[HSE03] Pb2ZrSnO6 [I4mm]: computed energy band gap = 3.50 eV
[PBEsol] ScYN2 [P4/mmm]: mean atomic volume = 12.8 Å^3/atom
[r2SCAN] wurtzite aluminum arsenide, -1.5% equibiaxial strain in (0001): mean atomic volume = 22.3 Å^3/atom [experiment: unstrained AlAs (F-43m): volume 22.67 Å³/atom (diffraction)]
[PBE] KNaH2Se2 [Pm]: mean atomic volume = 24.2 Å^3/atom
[r2SCAN] Ge5Se2Te3 [R-3m], at 2 GPa (remark: doubtful: the gap is so narrow that the bands may be crossed or inverted): computed direct gap Eg,dir = 0.070 eV
[LDA] MnFePd3Pt3 [Amm2], constrained to the MnFePd3Ni3 lattice: net magnetization = 1.01 μB/atom
[PET-OMAD-S (machine-learned potential)] Ga2AlP3 [P3m1]: mean atomic volume = 20.2 Å^3/atom
[r2SCANh] SnSSe [P3m1], +1.6% biaxial strain in the (0001) plane, other dimensions held: computed direct gap Eg,dir = 1.585 eV